Simulation summary

Calculations on Mg3N4SiSr (space group #88) (on the r2SCAN structure) with B3LYP yield a computed band gap of 4.32 eV. Experimentally, it has an optical gap of 3.9 eV (tetragonal, UCr4C4-type).
With RPBE, we obtain for Cs2NaBiCl6 (space group Fm-3m) a computed band gap of 3.78 eV. Measurements on it find an optical gap of 3.1 eV (powder, diffuse reflectance).
With MACE-MPA-0 (a learned potential that was trained on PBE), at its own relaxed structure and not DFT's, we obtain for GdPd3 (space group #221) a formation energy of -0.85 eV/atom. Measurements on it find a formation enthalpy of -319 kJ/mol (powder, direct synthesis calorimetry).
With LDA, we obtain for rock-salt sodium bromide a longitudinal speed of sound of 3.59 km/s, a transverse speed of sound of 2.01 km/s and a Debye temperature of 226 K. When it is measured, the longitudinal speed of sound is 3.33 km/s (NaCl structure, polycrystal, derived from elastic constants and density, VRH average), the transverse speed of sound is 1.885 km/s (298 K) and the Debye temperature is 225 K (from elastic constants at 4.2 K).
With HSE06 with spin-orbit coupling, we obtain for S3SnTl2 (space group #12) (on the r2SCAN+rVV10 structure) a computed least direct gap of 1.45 eV. Experimentally, S3SnTl2 (C2/m) has a band gap of 1.44 eV (monoclinic).
With r2SCAN+rVV10, we obtain for triniobium octabromide (space group #166) (remark: the highest of several in any direction; with HSE06's ε∞) a LO phonon at Γ of 302 cm⁻¹.
With rVV10, we obtain for CsLiSO4 (space group Pnma) a lattice constant a of 8.565 Å, a lattice constant b of 5.456 Å and a lattice constant c of 9.606 Å. In experiments on CsLiSO4 (Pnma), a = 8.82, b = 5.456, c = 9.456 Å (diffraction, on the paper's own axes).
With PBEsol, we obtain for wolframite-type MgMoO4 (space group P2/c) a volume of 10.9 Å³/atom. As measured, MgMoO4 (C2/m) has a volume of 13.23 Å³/atom (293 K, diffraction).
With r2SCAN+rVV10, we obtain for 1T-titanium diselenide a bulk modulus of 37 GPa.
Calculations on InNaO6Te2 (space group #61) with r2SCAN+rVV10 yield a cohesive energy of 4.10 eV per atom.
Calculations on zirconium triselenide (space group #11) with PBE0 (remark: of the electrons alone, at long wavelengths) yield a refractive index of 2.70 and a birefringence of 0.773.
With revPBE+D3, we obtain for rubidium hexafluorozirconate (space group #164) a computed band gap of 6.93 eV.